Simulation summary

Crystal  Space group  System  Method  Remark  Result  experiment
NbIrCo2  Amm2  +1% uniaxial strain along [010]  SevenNet-0 (machine-learned potential)  -  strain-induced change in total energy 0.640 meV per atom; uniaxial normal stress (compression negative) 1.554 GPa  -
Ti3SnO8  Immm  -  DFT (PBEsol)  -  calculated E_g 1.73 eV  -
FrKLaAgCl6  F-43m  -  HSE06 hybrid DFT  -  crystallographic density D_x 3.579 g cm⁻³; mean nearest-neighbour distance 2.981 angstrom; a 11.02 angstrom; avg. NN distance at the La site (6 neighbors) 2.761 angstrom  -
CoNi5Cu4  P4/mmm  -1.6% uniaxial strain along [100]  r2SCAN meta-GGA  -  maximum local spin moment 1.944 μB  -
tetragonal CoRh2Sb  -  -  DFT (PBEsol)  -  DOS within ~0.2 eV of E_F 0.559 states/eV per atom; avg. Fermi velocity v_F 3.723 10⁵ m/s; degree of spin polarisation around E_F -25.25 %; maximum local spin moment 1.576 μB; E_MCA (positive: easy axis, negative: easy plane) 0.153 meV per atom; K_MCA (> 0 for an easy axis) 1.730 MJ/m³  ordered moment 1.95 μB (single crystal, for Co, 25 K, XMCD sum rules)
BS  P-3m1  -  HSE06+D3  -  a 3.027 angstrom; c-axis lattice parameter 7.035 angstrom; crystallographic density D_x 2.550 g cm⁻³; mean nearest-neighbour distance 1.817 angstrom  -
Ba5Sb2OTe  P4/mmm  -  vdW-DF3-opt1  -  volume per atom 37.2 A^3/atom  -
MgBa2SeO6  Fm-3m  -  sX-LDA  -  calculated direct gap E_g,dir 2.510 eV; median photon energy hν for optical transitions 11.21 eV  -
AlMoV2  P42/mmc  -0.5% [110] uniaxial strain  DFT (PBEsol)  -  DOS within ~0.2 eV of E_F 1.387 states/eV per atom; strain-induced change in total energy 0.019 meV per atom; uniaxial normal stress (compression negative) -0.528 GPa  -
PdScSb2  P4/nmm  -  DFT (PBEsol)  -  volume per atom 20.8 A^3/atom  -
AlSc4Mg3  P4/mmm  -  rVV10  -  calculated E_g 0.00 eV  -
In2Ba3O6  I4/mmm  biaxial ε_∥ = -1.6%, (001) plane  DFT (PBEsol)  doubtful  R(589 nm) 13.31 %  -
CsRb2RhO4  I-4m2  -  DFT (PBEsol)  -  DOS within ~0.2 eV of E_F 0.502 states/eV per atom; degree of spin polarisation around E_F 99.30 %; maximum local spin moment 0.900 μB  -
VNbO5  Cc  uniaxial strain ∥ [010]: +3%, transverse dimensions constant  DFT (PBEsol)  -  calculated E_g 2.02 eV  -
TaSrNO2  Pmc21  -  HSE06 hybrid DFT  -  a 3.971 angstrom; length of lattice vector b 5.766 angstrom; c-axis lattice parameter 5.765 angstrom; crystallographic density D_x 7.913 g cm⁻³; mean nearest-neighbour distance 2.084 angstrom; minimum first-shell coordination distance d_min of Ta 1.888 angstrom  -
Zn2Ca4N2AsP  Pm  -  HSE06 hybrid DFT  -  calculated direct gap E_g,dir 1.806 eV  -